Calculated properties

Cd3HgS4 in Pm / PBEsol / calculated E_g^dir: 0.632 eV
NiFe in P4/nmm / r2SCAN / density of states N(E) averaged over approximately E_F ± 0.2 eV: 0.850 states/eV per atom / average Fermi velocity: 3.394 10⁵ m/s / spin polarisation in the vicinity of the Fermi level: -65.90 % / maximum local spin moment: 2.839 Bohr magnetons; vs measured: Fe0.5Ni0.5 (alloy, Fm-3m): ordered moment = 2.54 μB (single crystal, for Fe, 300 K, disordered, neutron scattering)
ZrTaGe2 in Pmm2, -0.8% uniaxial strain along [010] / PBEsol / maximum first-shell Ta–neighbour separation r_max: 3.105 Å / average strain perpendicular to the loading direction: 0.308 %
GaAl2As3 in P3m1, in the GaAl2P3 lattice / PET-MAD-S 1.6 (machine-learned potential) / C44: 35.44 GPa / Hill-averaged Poisson ratio: 0.335 / polycrystalline P-wave velocity: 5.920 km/s / shear sound speed (polycrystalline): 2.952 km/s / elastic Debye temperature θ_D: 360.7 K
Ga2AlP3 in P3m1, -1% uniaxial strain along [0001] / LDA / energy difference ΔE with respect to the unstrained lattice: 1.028 meV atom⁻¹ / uniaxial stress (tension positive): -1.592 GPa
α-cesium lead triiodide in Pm-3m, at 4 GPa / LDA / atomic volume: 40.5 A^3/atom; vs measured: CsPbI3 (Pnma) at ambient pressure: volume = 47.46 Å³/atom (295 K, diffraction)
InGaO3 in R-3, +0.8% biaxial strain in the (0001) plane / PBE+D3(BJ) / calculated band-gap energy: 1.57 eV; vs measured: unstrained InGaO3 (β-Ga2O3 type, C2/m): band gap = 3.3 eV (approximate)
Ag8S in F-43m / r2SCAN / density of states N(E) averaged over approximately E_F ± 0.2 eV: 0.161 states/eV per atom / total energy with respect to the Immm structure: 105.4 meV atom⁻¹
cesium manganese iodide in P6_3/mmc, biaxially strained by -3.6% in the (0001) plane / r2SCAN / cell length a: 7.986 Å / lattice parameter c: 7.025 Å / crystallographic density D_x: 4.867 g/cm^3 / mean NN distance: 3.111 Å / shortest center-to-vertex distance in the Cs coordination polyhedron: 3.993 Å / maximum first-shell Cs–neighbour separation r_max: 4.206 Å; vs measured: unstrained CsMnI3 (P63/mmc): a = 8.19, c = 6.958 Å (diffraction)
Mg3CdZn2O6 in Cm, biaxially strained by -2% in the (001) plane / SevenNet-0 (machine-learned potential) / energy difference ΔE with respect to the unstrained lattice: 5.099 meV atom⁻¹ / avg. in-plane stress (+ = tension): -3.161 GPa
B2 CoFe in Pm-3m, -2% uniaxial strain along [110] / RPBE / density of states N(E) averaged over approximately E_F ± 0.2 eV: 0.605 states/eV per atom / average Fermi velocity: 3.887 10⁵ m/s / spin polarisation in the vicinity of the Fermi level: -50.81 % / maximum local spin moment: 2.880 Bohr magnetons / energy difference ΔE with respect to the unstrained lattice: 3.756 meV atom⁻¹ / uniaxial stress (tension positive): -5.985 GPa; vs measured: unstrained CoFe (CuZn type, Pm-3m): ordered moment = 3 μB (for Fe, ordered state)
GeSbSe in Pnna, biaxially strained by +0.75% in the (001) plane / PBE+D3(BJ) / cell length a: 5.418 Å / lattice parameter b: 10.87 Å / lattice parameter c: 11.79 Å / crystallographic density D_x: 5.232 g/cm^3 / mean NN distance: 2.494 Å / shortest center-to-vertex distance in the Se coordination polyhedron: 2.401 Å